Computed values

| Crystal | Space group | System | Theory | Remark | Result | measured |
|---|---|---|---|---|---|---|
| sigma-Ta2Al | P42/mnm | +2.4% biaxial strain in the (110) plane | r²SCAN | - | volume per atom 17.5 Å³/atom | - |
| Bi1 Ge1 S4 Sb1 | - | ultrathin sheet | r²SCAN | doubtful | ionization potential 6.21 eV | - |
| In1 Te1 | - | ultrathin sheet, on the lattice of InSe | GGA-PBEsol | - | calculated bandgap 1.08 eV | - |
| Cr6 N1 | P-31m, No. 162 | - | PBEsol+DMFT | - | maximum long-time d-shell magnetic moment in the paramagnetic phase 0.355 μB; largest instantaneous d-electron local moment 2.070 μB; quasiparticle mass enhancement 1.451 | - |
| Br1 C1 N1 | P4/nmm, No. 129 | at 0.5 GPa | HSE06+D3 | - | lowest zone-center optical phonon frequency (negative if imaginary) 53.34 cm⁻¹ | - |
| L11 PtCu | R-3m, No. 166 | - | BLYP | - | volume per atom 14.8 Å³/atom | - |
| C<sub>18</sub>H<sub>24</sub>N<sub>2</sub>O<sub>4</sub> | P-1, No. 2 | at 1 GPa | HSE06+D3 | - | calculated direct band gap 1.655 eV; hole effective mass (harmonic mean over directions) 1.484 m_0 | - |
| Cr1 Ni4 | I4/m, No. 87 | - | MACE-MPA-0 (machine-learned potential) | - | volume per atom 11.1 Å³/atom | - |
| Au2 Ga4 Sc3 | C2/m, No. 12 | - | PBEsol+D3(BJ)-ATM | - | N(E) within ~0.2 eV of E<sub>F</sub> 0.547 states/eV per atom | - |
| Hf3 O8 Zr1 | Cmmm, No. 65 | - | SevenNet-0 (machine-learned potential) | - | E<sub>f</sub> -3.46 eV atom⁻¹ | - |
| C4 F6 | R-3m, No. 166 | - | r2SCAN+D3(BJ) | doubtful | volume per atom 13.6 Å³/atom | - |
| Fe1 Pd5 | R32, No. 155 | - | LAK | - | N(E) within ~0.2 eV of E<sub>F</sub> 0.631 states/eV per atom; spin polarisation near the Fermi level -60.11 %; highest spin moment of any atom 3.579 μB | - |
| Al2 Co4 Fe1 W1 | R-3m, No. 166 | - | r²SCAN | - | density 9.133 g/cm^3; mean nearest-neighbour distance 2.468 Å; unit-cell parameter a 4.087 Å; lattice constant c 19.97 Å; mean W-site bond distance (CN = 8) 2.510 Å | - |
| Pd1 Sb3 Sc2 | P-4m2, No. 115 | - | PET-OMat-S (machine-learned potential) | - | volume per atom 23.0 Å³/atom | - |
| Cu3 O4 V1 | I-42m, No. 121 | - | SCAN+rVV10 | - | calculated bandgap 0.35 eV | optical gap = 1.17 eV (roughly, at an unstated temperature, by diffuse reflectance, on a powder) |
| C<sub>42</sub>H<sub>24</sub>N<sub>16</sub>Se<sub>2</sub> | P-1, No. 2 | - | rVV10 | - | N(E) within ~0.4 eV of E<sub>F</sub> 0.071 states/eV per atom; Voigt–Reuss–Hill shear modulus 5.15 GPa; Young's modulus E in the Hill approximation 13.77 GPa; isotropic Poisson ratio (VRH) 0.338 | - |
| Cd1 Se4 Ti1 Zn1 | I-4, No. 82 | - | MACE-MPA-0 (machine-learned potential) | - | volume per atom 28.1 Å³/atom | - |
| C<sub>2</sub>H<sub>8</sub>FN<sub>4</sub>O<sub>4</sub>P | Cc, No. 9 | - | r2SCAN+D3(BJ) | - | unit-cell parameter a 6.608 Å; lattice constant c 16.06 Å; density 1.848 g/cm^3; mean nearest-neighbour distance 1.152 Å; lattice parameter β (conventional cell) 98.30 °; shortest center-to-vertex distance in the H coordination polyhedron 1.011 Å | a = 6.657, b = 6.995, c = 16.288 Å (single crystal, 119.8 K, single-crystal X-ray diffraction, on the paper's own axes) |
| Cu2 La1 O4 | I4<sub>1</sub>/a, No. 88 | - | HSE06 | - | magnetization M 0.14 μ_B/atom | - |
| NbV5 | P-3m1 | - | r²SCAN | - | unit-cell parameter a 4.307 Å; lattice constant c 5.267 Å; density 6.821 g/cm^3; mean nearest-neighbour distance 2.557 Å | - |
| Re3 S4 Te2 | P3m1, No. 156 | - | rev-vdW-DF2 | - | E<sub>f</sub> -0.15 eV atom⁻¹ | - |
| Al1 La12 Pb3 | P4/mmm, No. 123 | - | r²SCAN | - | N(E) within ~0.4 eV of E<sub>F</sub> 1.179 states/eV per atom | - |
| Al10 Ta1 Ti1 | R-3, No. 148 | -1.5% biaxial strain in the (11-20) plane | r²SCAN | - | N(E) within ~0.4 eV of E<sub>F</sub> 0.410 states/eV per atom; E(ε) − E(0) 5.697 meV/atom; average in-plane stress (tensile positive) -3.921 GPa | - |
| As1 S3 Sc4 | I4/mmm, No. 139 | - | MACE-MPA-0 (machine-learned potential) | - | E<sub>f</sub> -1.76 eV atom⁻¹ | - |